DFT results

r2SCAN+rVV10 run on triclinic GdSb17As6S36 (P1) finished: atomic volume = 24.3 A^3/atom
r2SCAN run on orthorhombic Ga3PtMg2 (Cmcm) finished: atomic volume = 16.8 A^3/atom
r2SCANh run on cubic RuN (ruthenium nitride) (F-43m), no spin finished: atomic volume = 11.5 A^3/atom
r2SCAN0 run on triclinic CrCa7Sr8O16 (P-1) finished: atomic volume = 15.1 A^3/atom
r2SCAN+rVV10 run on orthorhombic GaBiS3 (Ama2) finished: atomic volume = 25.5 A^3/atom
r2SCAN run on hexagonal Ti2Ge2N (P63/mmc) finished: atomic volume = 13.9 A^3/atom
r2SCAN run on orthorhombic Cr2VC (Cmcm) finished: atomic volume = 9.9 A^3/atom
r2SCAN run on cubic Ta (tantalum) (P4132) finished: atomic volume = 18.6 A^3/atom; vs experiment: Ta (P-421m): volume = 18.41 Å³/atom (diffraction)
r2SCAN+rVV10 run on BaHgSe2 (Cmc21) finished: atomic volume = 30.4 A^3/atom; vs experiment: BaHgSe2 (Pmc21): volume = 30.76 Å³/atom (153 K, diffraction)
r2SCAN run on ZnTiN2 (Pna21) finished: atomic volume = 12.0 A^3/atom
r2SCAN+rVV10 run on NaZnHTe (P21/m) finished: atomic volume = 22.6 A^3/atom
r2SCAN+rVV10 run on monoclinic GeSi2O6 (C2/c) finished: atomic volume = 13.4 A^3/atom
r2SCAN+rVV10 run on Ni5Al4Se12 (P2/m) finished: atomic volume = 20.5 A^3/atom
r2SCAN+rVV10 run on orthorhombic Zn2BaSb2 (Pnma) finished: atomic volume = 27.4 A^3/atom
r2SCAN run on monoclinic ScBiO4 (P2/c) finished: atomic volume = 14.5 A^3/atom
HSE06 run on Cu3AsS4 (I-42m) finished: atomic volume = 18.5 A^3/atom; vs experiment: Cu3AsS4 (Pmn21): volume = 18.27 Å³/atom (diffraction)